Calculated properties

According to r2SCAN, ErScZr2Ru4 (P4/mmm) has a V/N of 17.3 Å³ per atom.

At the PBEsol level, ScIr2Al (Fm-3m) shows a V/N of 14.7 Å³ per atom.

According to HSE06+D3, MgAl2S4 (R-3m) has a V/N of 19.7 Å³ per atom. Measurements on MgAl2S4 (Pnma) find a volume of 19.10 Å³/atom (diffraction).

According to r2SCAN+U, Li3MnAl3O8 (R-3m) has a V/N of 8.7 Å³ per atom.

According to r2SCAN, Cs4Sc2S5 (P-1) has a V/N of 36.9 Å³ per atom.

According to r2SCAN+rVV10, Pb3Sn (Pm-3m) has a V/N of 29.7 Å³ per atom.

At the HSE06 level, Gd2Y2O4TeF2 (I4/mmm) shows a V/N of 16.2 Å³ per atom.

According to r2SCAN, LaSnF (P4/nmm) has a V/N of 25.2 Å³ per atom.

According to r2SCAN+U, Sr2AgCu2V3O12 (C2/c) has a V/N of 13.5 Å³ per atom.

At the r2SCAN level, Al3O3N (R-3m) shows a V/N of 9.1 Å³ per atom.

At the r2SCAN+rVV10 level, CdZnSiTe4 (I-4) shows a V/N of 31.8 Å³ per atom.

According to r2SCAN, Sc7O2N5 (C2/m) has a V/N of 11.2 Å³ per atom.

According to r2SCAN, TlAlGeSiO6 (I41/a) has a V/N of 15.5 Å³ per atom.

At the r2SCAN level, TiZnGe (Cmcm) shows a V/N of 15.7 Å³ per atom.

According to r2SCAN+rVV10, Be3SiAs2Te2 (I-42d) has a V/N of 20.5 Å³ per atom.

At the r2SCAN+rVV10 level, RbK2InBi2 (Ibam) shows a V/N of 43.2 Å³ per atom.